NaSCN·2H2O (C2/c): calculated and measured properties

Volume
- calculated, r²SCAN+rVV10: 11.9 Å³/atom
- measured: 12.47 Å³/atom (diffraction)